Simulation summary

Experimentally, PdGe (Pnma) has a = 5.782, b = 3.481, c = 6.259 Å (diffraction, on the paper's own axes). revTPSS predicts that orthorhombic PdGe has a cell length a of 5.758 angstrom, a b of 3.510 angstrom and a c-axis lattice parameter of 6.236 angstrom.
Measurements on SrClF (P4/nmm) find a = 4.11 Å (E0_1 type). revTPSS predicts that matlockite-type SrClF (P4/nmm, #129) has a cell length a of 4.130 angstrom and a c-axis lattice parameter of 6.985 angstrom.
In experiments on Mn3Si (Fm-3m), a = 5.722 Å (diffraction). optB86b-vdW gives Mn3Si (Fm-3m, #225) a cell length a of 5.586 angstrom.
In the lab, K2O (Fm-3m) shows a = 6.453 Å (fluorite or antifluorite). optB86b-vdW predicts that antifluorite K2O (Fm-3m) has a cell length a of 6.362 angstrom.
Experimentally, FeTiO3 (R-3) has a = 5.093, c = 14.055 Å (ilmenite). r2SCAN meta-GGA predicts that ilmenite (FeTiO3) has a cell length a of 5.084 angstrom and a c-axis lattice parameter of 13.755 angstrom.
Experiment gives MnFe2O4 (Fd-3m) a = 8.5 Å (spinel, bulk). r²SCAN+U predicts that spinel MnFe2O4 (Fd-3m, #227) has a cell length a of 8.532 angstrom.
When Mo5Si3 (I4/mcm) is measured, a = 9.59, c = 4.87 Å (D8m). optB86b-vdW predicts that tetragonal Mo5Si3 (I4/mcm) has a cell length a of 9.658 angstrom and a c-axis lattice parameter of 4.899 angstrom.
In experiments on ZnSc2S4 (Fd-3m), a = 10.483 Å (spinel). r²SCANh gives spinel ZnSc2S4 a cell length a of 10.489 angstrom.